formula; space group; case; functional; remark; calculated band gap E_g [eV]; experiment
GaAl2AsSb2; Imm2, orthorhombic; -; HSE06@PBE; -; 1.2; -
ordered W0.25Mo0.75S1.75Se0.25; P3m1, trigonal; -4.5% uniaxial strain along [1-100], other dimensions held; GFN1-xTB (tight binding); doubtful: it relaxed to a cell whose proportions differ from the given one's by over 8%; 0.8; -
cubic lead hafnate; -; started as Pm-3m; PBE; -; 2.4; PbHfO3 (perovskite, Pbam): band gap 3.4 eV (optical measurement)
bcc aluminum; -; -; SCAN; -; 0.0; Al (Fm-3m): band gap 0 eV (a metal, no gap)